DFT-r2SCAN gives Zn2SeS (P-4m2) (2 + 2 superlattice) a V/N of 21.1 Å³ per atom.
Experiment gives CaO (Fm-3m) a volume of 13.91 Å³/atom (diffraction). PBEsol+D3(BJ) predicts that rock salt calcium oxide (Fm-3m, No. 225) has a V/N of 13.2 Å³ per atom.